First-principles data

[a fit to the RPA's screening (on r²SCAN's bands)] hexagonal Ga2TeSe in #187: inverse screening length μ = 1.17 Å⁻¹
[r²SCAN] tetragonal Mn8Rh(100) surface in #139: work function φ = 3.51 eV
[r²SCAN, with independent particles] cubic Ti6AuIn in #200: imaginary part of the film's refractive index at 365 nm = 2.47, film n at 365 nm = 2.09
[r²SCAN] rhombohedral Sc8As4S3 in #166, spin-orbit: if heavy: electrical resistivity due to phonon scattering at room temperature in the direction of highest conductivity (r²SCAN plus any spin-orbit coupling correction) = 41.72 μΩ cm, r2SCAN electrical resistivity anisotropy ratio (max/min, including any SOC correction) = 1.09, r2SCAN Ziman electron-phonon resistivity at 77 K, SOC-corrected where applicable = 4.81 μΩ cm, (1/ρ)(dρ/dT) of the phonon-limited resistivity at room temperature in r2SCAN with any SOC correction = 0.385 % per K, Drude transport lifetime τtr at room temperature = 13.6 fs, unscreened plasma frequency ωp from the r²SCAN functional = 2.85 eV
[Boltzmann equation in r²SCAN+rVV10] tetradymite-type Sb2Te2Se in #166: proportion of κL due to wave-like phonon tunnelling at room temperature (Boltzmann equation, r2SCAN) = 8.46 %, κph anisotropy ratio (max/min, 300 K, r2SCAN-BTE) = 3.73, lowest directional κL at room temperature (r2SCAN+vdW) = 0.681 W/m-K, mean phonon Γ/ω (r2SCAN+vdW, 300 K) = 3.4 %, average κL at room temperature (BTE, r2SCAN) = 1.92 W/m-K
[r²SCAN] Zr2Be2Tl in P4/mbm: K0 = 116 GPa
[r²SCAN] tetragonal AgZn2AlS4 in #121: mass density = 4.01 g/cc, signed distance to the hull of all other phases (positive above) = 13 meV/atom, energy of cohesion = 3.59 eV atom⁻¹
[r²SCAN+rVV10] monoclinic In3AsSe3(010) surface in #8: surface energy per unit area = 0.55 J/m2
[HSE06] Hg3SeS2 in Cc: calculated E_gap = 0.15 eV
[HSE06] tetragonal MgHgZn2O4 in #121, temperature: 300: phonon thermal conductivity along c at room temperature from Boltzmann transport calculations with the HSE06 hybrid functional = 4.66 W/m-K
[r²SCAN, for the best-conducting or the mean polarisation] tetragonal Pd3Zn5 in #123: lowest plasmon energy ħω_p (highest-conductivity or averaged polarization) = 12.33 eV
[DFT (r²SCAN)] rhombohedral BiFeO3 in #161, start: r²SCAN: energy gap Eg of the r²SCAN calculation used as input to G₀W₀ = 1.92 eV
[PBEsol] Y3Rh4Hg in R-3m, (11-20) surface: work function φ = 3.78 eV
[r²SCAN+U] ilmenite-type MgTiO3: mass density = 3.89 g/cc, signed distance to the hull of all other phases (positive above) = -18 meV/atom [observed: density = 3.85 g/cm³ (hexagonal, 298 K)]
[r²SCAN+U] epsilon-FeO(OH) in Pmn21: G = 91 GPa, elastic modulus (E) = 226 GPa
[r²SCAN+rVV10] monoclinic Pd3AgBi(11-3) surface in #11: surface energy per unit area = 1.35 J/m2
[r²SCAN+rVV10] orthorhombic YBiSn2O7 in #74: net spin moment = 0.00 μ_B/atom
[HSEsol] tetragonal MgTa2O6 in #136: calculated min. direct gap = 4.50 eV, calculated E_gap with SO coupling = 4.45 eV, mass density = 7.96 g/cc, signed distance to the hull of all other phases (positive above) = -43 meV/atom [observed: band gap = 4.28 eV (absorption edge in optical transmission), optical gap = 4.28 eV (at an unstated temperature, from the absorption edge in transmission, on a single crystal)]
[HSE06] rhombohedral Sc2O3 in #167: net spin moment = 0.00 μ_B/atom
[r²SCAN] orthorhombic Ta13W3 in #38: net spin moment = 0.00 μ_B/atom
[r²SCAN+rVV10] orthorhombic Y2Ga(010) surface in #62: surface energy per unit area = 1.26 J/m2
[Boltzmann equation in the hybrid HSE06] wurtzite GaAs: wave-like tunneling fraction of κL at room temperature from the Boltzmann transport equation with HSE06 = 0.09 %, max/min LTC anisotropy at room temperature (DFT-HSE06 + BTE) = 1.02, lowest principal lattice thermal conductivity κ_lat at room temperature with the HSE06 hybrid functional = 37.6 W/m-K, phonon ⟨Γ/ω⟩ at room temperature (HSE06, BTE) = 0.49 %, orientationally averaged κph at room temperature from the BTE with HSE06 force constants = 38.23 W/m-K [observed: GaAs (F-43m): thermal conductivity = 0.46 W/(cm K) (high resistivity)]
[r²SCAN] mu-phase Ta7Ni6: V/N = 14.2 Å^3/atom
[an optimally tuned hybrid (PBE-based)] orthorhombic SrTa2O6 in #62: optimally tuned short-range exact-exchange fraction = 24.4 %, Wannier spread Ω of the orbital used for tuning = 1.12 Å²